Computed values

crystal, symmetry, case, functional, volume [Å³ per atom], lab value
LiIn(CN2)2, "Pbcn, No. 60", -, r2SCANh, 11.8, -
Sc5SiS4, "I4/m, No. 87", -, PBEsol, 17.6, -
Pb16Zr12Ti3RuO48, "P1, No. 1", -, r2SCAN, 14.1, -
eta-carbide-type Zr4Pd2O, -, -, PBEsol, 17.0, volume 17.24 Å³/atom (diffraction)
ZrCuSiAs, "P4/nmm, No. 129", -, revTPSS, 15.8, -
Cu2MgSn3S8, "R-3m, No. 166", NSP calculation, r2SCAN, 20.3, -
Ti2AgSi2, "C2/m, No. 12", -, r2SCAN, 15.6, -
NaBa4B10O18ClF2, P21/c, -, r2SCAN, 12.3, "volume 12.23 Å³/atom (296 K, diffraction)"
Zr6ON2, "P-31m, No. 162", -, r2SCAN+rVV10, 15.9, -
Zn16Hf7WO32, "C2/m, No. 12", -, r2SCAN, 12.7, -
Bi2In4S9, "P21/m, No. 11", -, r2SCAN+rVV10, 23.5, volume 23.40 Å³/atom (diffraction)
SrBi2O6, "P-31m, No. 162", -, r2SCAN+rVV10, 15.8, volume 15.77 Å³/atom (diffraction)
Hf3Zr5N8, R-3m, -, r2SCAN, 11.9, -
Ca2Cu2Ag, "Cmmm, No. 65", -, r2SCAN, 21.5, -
Lu2IrIn, "Fm-3m, No. 225", -, r2SCAN+rVV10, 20.9, -
DyMoB4, "Pbam, No. 55", -, r2SCAN+rVV10, 10.5, -
Ba3Ru2O9, "R-3c, No. 167", -, r2SCAN, 14.4, -
Zr3ZnO, Cmcm, -, r2SCAN, 16.9, -
TiWNi6, Pmm2, -, r2SCAN, 11.5, -
Mg2Ni3Si, R-3m, -, r2SCAN+rVV10, 12.8, -
NiSi3P4, "I-42m, No. 121", -, r2SCAN, 17.3, volume 17.22 Å³/atom (diffraction)
Pb15IrTe24, "P1, No. 1", -, r2SCAN+rVV10, 33.3, -
UCuSb2, "P21/m, No. 11", -, r2SCAN+rVV10, 23.0, -
monoclinic Li2SnO3, "C2/c, No. 15", -, HSE06, 9.9, -